Simulation summary

compound	space group	case	experiment	functional	remark	volume [A^3/atom]
FeNi$_3$Al$_4$ intermetallic	No. 123	-	-	SevenNet-0 (machine-learned potential)	-	11.9
PdSe$_2$I$_6$	No. 2	at 4 GPa	-	rVV10	-	31.3
CdHgO$_2$ (cadmium mercury oxide)	No. 166	-	CdHgO2 (C2/m): volume = 15.04 Å³/atom (diffraction)	DFT (r2SCAN)	-	16.6
In$_3$GaSe$_3$S	No. 8	at 4 GPa	-	PET-MAD-S 1.6+D3(BJ) (machine-learned potential)	-	24.8
Ir$_2$As$_2$TeSe	No. 4	-	-	PET-OMat-S (machine-learned potential)	-	19.3
stishovite (SiO2)	P42/mnm	-3% uniaxial strain along [100]	unstrained SiO2 (P42/mnm): volume = 7.75 Å³/atom (diffraction)	non-SCC DFTB (tight binding)	-	7.4
Sr$_6$As$_3$P	No. 8	-	-	DFT (r2SCAN)	doubtful: it relaxed to a cell whose proportions differ from the given one's by over 8%	33.0
LiIO$_3$	No. 173	at 2.5 GPa	LiIO3 (P63) at ambient pressure: volume = 13.44 Å³/atom (diffraction)	DFT (r2SCAN)	-	12.4
Pt$_3$O$_8$ (platinum oxide)	No. 148	-	-	DFT (PBEsol)	-	10.5
Ca$_2$Ag intermetallic	No. 140	-	-	PET-OMat-S (machine-learned potential)	-	31.4
c-BN	-	-	volume = 5.91 Å³/atom (diffraction)	vdW-DF3-opt2	-	5.9
Gd$_3$Te$_2$Se	No. 164	-	-	PET-OMat-S (machine-learned potential)	not the ground state	28.8
In$_2$HgTe$_2$ (indium mercury telluride)	No. 11	-	-	DFT (LDA)	-	29.0
RaSnF6	R-3	at 3 GPa	-	PET-MAD-S 1.6 (machine-learned potential)	-	14.5
rock-salt YN	No. 225	+3% uniaxial strain along [001]	unstrained YN (Fm-3m): volume = 14.65 Å³/atom (diffraction)	TM	-	14.9
ilmenite CoVO$_3$	No. 148	-	-	PET-OMat-S (machine-learned potential)	-	10.4